Simulation summary

Within RS-DDH, K$_{2}$MgGeSe$_{4}$ in I$\bar{4}$2m, No. 121 is found to have a calculated smallest direct gap of 3.482 eV.

Within SCAN0, ordered Ga$_{0.5}$Al$_{0.5}$As$_{0.5}$Sb$_{0.5}$ in Pmc2$_{1}$, No. 26 (+0.5% (100) biaxial strain) is found to have a calculated smallest direct gap of 1.627 eV, an energy relative to the unstrained cell of 0.339 meV/atom and a mean in-plane stress, positive in tension of 0.727 GPa.

MgSnN$_{2}$ (magnesium tin nitride) in I$\bar{4}$2d, No. 122 (uniaxially strained by -1% along [100]) was studied in PBEsol, where its calculated smallest direct gap equals 1.042 eV. Experimentally, unstrained MgSnN2 (alloy, Fm-3m) has a band gap of 2.3 eV.

Within HSE12s, Cu3AsS4 in Pmn21 (+0.5% biaxial strain in the (100) plane) is found to have a calculated smallest direct gap of 1.667 eV, an energy relative to the unstrained cell of 0.376 meV/atom and a mean in-plane stress, positive in tension of 0.640 GPa. Experiment gives unstrained Cu3AsS4 (Pmn21) a smallest direct gap of 1.44 eV (optical and photocurrent spectra).

Li2MgGeTe4 in I-4 (+1% biaxial strain in the (001) plane) was studied in r2SCANh, where its calculated smallest direct gap equals 2.181 eV.

Within HSE06, TiSi3C4 in P3m1 (+2.4% uniaxial strain along [0001]) is found to have a calculated smallest direct gap of 2.046 eV.

Within HSE06, AlVO4 in Fd-3m is found to have a calculated smallest direct gap of 4.643 eV, a hole mass (harmonic mean over directions) of 1.351 m_e, a shear modulus (Hill average) of 62.72 GPa, a Young's modulus (Hill average) of 170.9 GPa and a Poisson's ratio (Hill average) of 0.363.

SrSn$_{2}$S$_{3}$ in P$\bar{3}$m1, No. 164 (using the CaSn$_{2}$S$_{3}$ cell parameters) was studied in HSE06, where its calculated smallest direct gap equals 0.822 eV.

In$_{3}$P$_{2}$As in Imm2, No. 44 was studied in B1WC, where its calculated smallest direct gap equals 1.014 eV.

Within HSE06, Sn$_{7}$STe$_{6}$ in R$\bar{3}$m, No. 166 (remark: doubtful: the gap is so narrow that the bands may be crossed or inverted) is found to have a calculated smallest direct gap of 0.159 eV.

Within HSE06, SrZnO$_{2}$ (strontium zinc oxide) in R$\bar{3}$m, No. 166 is found to have a calculated smallest direct gap of 4.102 eV. In experiments on SrZnO2 (Pnma), the band gap is 3.95 eV (nanostructure, optical absorption edge).

Within r2SCAN, Ca$_{2}$CN$_{2}$Cl$_{2}$ in C2/m, No. 12 is found to have a calculated smallest direct gap of 5.184 eV.